Computed values

Within optB88-vdW, perovskite Ti3AlC is found to have a density of states within about 0.2 eV of the Fermi level of 0.611 states/eV per atom.
Within M11, indium aluminum phosphide (InAlP2) (space group R3m) (+3% (11-20) biaxial strain, out-of-plane dimension fixed) is found to have a computed band gap of 6.5 eV. In the lab, Al0.5In0.5P (alloy, F-43m) shows a smallest direct gap of 2.61 eV (film, 6e+17 carriers per cm³, p-type cladding layer in laser structure, photoreflectance).
Within HSE06, Ga3BN2P2 (space group P-4m2) (in the unit cell of Al3BN2P2) is found to have a computed band gap of 1.2 eV.
Within DD-PBE0, gallium aluminum oxide (GaAlO3) (space group Pmn21) is found to have a computed band gap of 6.4 eV. In experiments on GaAlO3 (alloy, R-3c), the band gap is 6.45 eV (film, XPS energy-loss onset).
ScHf4Cu intermetallic (space group P4/mmm) was studied in PET-MAD-S 1.6 (machine-learned potential), where its volume equals 21 Å³ per atom.
Within r2SCAN+rVV10, Ti4NiPd (space group P4/mmm) is found to have a volume of 15 Å³ per atom.
Within r²SCAN, cesium gold selenide (CsAuSe) (space group Cmcm) is found to have a mean electron effective mass of 0.37 electron masses.
Within PET-OMAD-S (machine-learned potential), Rb4Au4Se3S (space group Imm2) is found to have a shear modulus (Hill average) of 6.11 GPa, a Young's modulus (Hill average) of 16.03 GPa, a highest zone-centre vibration of the computed cell of 325.2 cm⁻¹, an energy of mixing from RbAuS and RbAuSe in the Cmcm structure of 1.052 meV/atom, a Poisson's ratio (Hill average) of 0.311 and a longitudinal speed of sound in a polycrystal of 1.897 km/s.